{"compound": "alpha-Bi", "method": "PBE", "V/N [Å³ per atom]": 36.9, "observed": "volume 35.07 Å³/atom (78 K, diffraction)"}